Compound & Symmetry & System & experimental value & Functional & Remark & Result \\
\hline
Hf2TiO6 & P-3m1 & - & - & PET-OMat-S (machine-learned potential) & - & volume 10 Å^3/atom \\
CsPbI₃ & Pm-3m & constrained to the RbPbI₃ lattice & - & DFT (PBEsol) & - & calculated direct gap Eg,dir 1.167 eV \\
ordered Ge₀.₅Si₂.₅N₄ & I-4 & - & - & GFN1-xTB (tight binding) & - & volume 11 Å^3/atom \\
ordered Ge₀.₇₅Si₀.₂₅O₂ & C2 & biaxial ε∥ = -1%, (001) plane & - & DFT (PBEsol) & - & electron band mass 0.50 m₀ \\
ordered Ni₃Ge₀.₅Si₀.₅ & P4/mmm & biaxial ε∥ = -2%, (001) plane & - & PET-OMAD-S (machine-learned potential) & - & volume 10 Å^3/atom \\
NaLiTaNbO6 & R3 & - & - & DFT (PBE) & doubtful & hole conductivity effective mass (directional harmonic mean) 2.393 m₀ \\
CrFeTe₂ & P-3m1 & - & - & DFT (PBEsol) & - & a 4.001 Å; lattice parameter c 5.329 Å; mass density 8.161 g cm⁻³; average nearest-neighbour interatomic distance 2.623 Å \\
Bi₂O₂Se & I4/mmm & - & - & r2SCAN meta-GGA & - & calculated direct gap Eg,dir 1.774 eV \\
Cd₂Zn₂S₃Se & Pm & - & - & HSE06 hybrid DFT & - & calculated band-gap energy 2.0 eV \\
K2CuBiBr6 & Fm-3m & on the lattice of K2CuBiI6 & - & DFT (PBEsol) & - & electron band mass 0.28 m₀ \\
HfTiO4 & I-4m2 & +2% biaxial strain in the (001) plane, other dimensions held & HfTiO4 (orthorhombic, Pbcn): optical gap = 3.42 eV (film, annealed, indirect allowed transition, XPS Hf:Ti 0.38:0.62, optical absorption) & LDA+U & - & calculated band-gap energy 2.4 eV \\
CrS₂ & Pnnm & - & - & DFT (PBEsol) & doubtful & average DOS within approximately ±0.2 eV of the Fermi level 0.415 states/eV per atom \\
wurtzite CdS & P6₃mc & - & C44 = 15 GPa (wurtzite, 300 K), Poisson's ratio = 0.38, longitudinal speed of sound = 4.5 km/s (single crystal, 300 K, piezoelectrically active mode), transverse speed of sound = 1.8 km/s (hexagonal, point group 6mm, single crystal, shear mode), Debye temperature = 215 K (wurtzite, calorimetric, low-temperature limit) & MACE-MPA-0+D3(BJ) (machine-learned potential) & - & C44 10.12 GPa; Poisson's ratio (Hill) 0.405; polycrystalline longitudinal elastic wave velocity vl 3.866 km s⁻¹; polycrystalline shear wave velocity 1.547 km s⁻¹; elastic Debye temperature θD 177.7 K \\
SnSi6C7 & R3m & - & - & PBE+D3 & - & calculated direct gap Eg,dir 2.409 eV \\
GeSi2C2Sn & Cm & -3% uniaxial strain along [001], other dimensions held & - & DFT (PBEsol) & - & average DOS within approximately ±0.2 eV of the Fermi level 0.093 states/eV per atom; E(ε) − E(0) 9.422 meV/atom; tension-positive uniaxial stress -6.682 GPa \\
MnTe & Cmc2₁ & - & MnTe (NiAs type, P63/mmc): ordered moment = 5 μB (for Mn) & DFT (PBE) & - & maximum atom-resolved spin moment 4.686 μ_B \\
CoNiCu2 & Pmm2 & +1% uniaxial strain along [100] & - & EAM (force field) & - & volume 11 Å^3/atom \\
In₅PAs₂Sb₂ & Cm & (010) biaxial strain, ε∥ = -3.6%, ε⊥ = 0 & - & DFT (PBEsol) & - & average nearest-neighbour interatomic distance 2.577 Å; d_min(As–first shell) 2.567 Å; maximum first-shell bond length around arsenic 2.604 Å \\
ordered Sn₀.₅Ge₀.₅ & P6₃mc & uniaxial strain ∥ [0001]: +2.4%, transverse dimensions constant & - & DFT-LDA & - & average DOS within approximately ±0.2 eV of the Fermi level 0.041 states/eV per atom; E(ε) − E(0) 5.977 meV/atom; tension-positive uniaxial stress 2.809 GPa \\
4H-ZnS & - & initial structure: P63mc & ZnS (F-43m): formation enthalpy = -206.1 kJ/mol & TPSS & doubtful: it includes the strain energy of another functional's geometry & formation energy from the elements -0.8 eV per atom \\
H₂TaNbO₆ & R3 & - & - & DFT (PBE) & - & formation energy from the elements -1.9 eV per atom \\
SnGeBi4Se8 & - & sheet & - & vdW-DF-cx & - & calculated band-gap energy 0.0 eV \\
MgCdSnGeO₆ & R3 & biaxial ε∥ = +1.5%, (0001) plane & - & DFT (PBEsol) & - & hole conductivity effective mass (directional harmonic mean) 1.964 m₀; E(ε) − E(0) 5.286 meV/atom; half-trace of the in-plane stress tensor (compression negative) 5.256 GPa \\
alpha-Sn₂P₂O₇ & P2₁/c & biaxial ε∥ = -1.5%, (001) plane & - & DFT-LDA & - & calculated band-gap energy 3.1 eV \\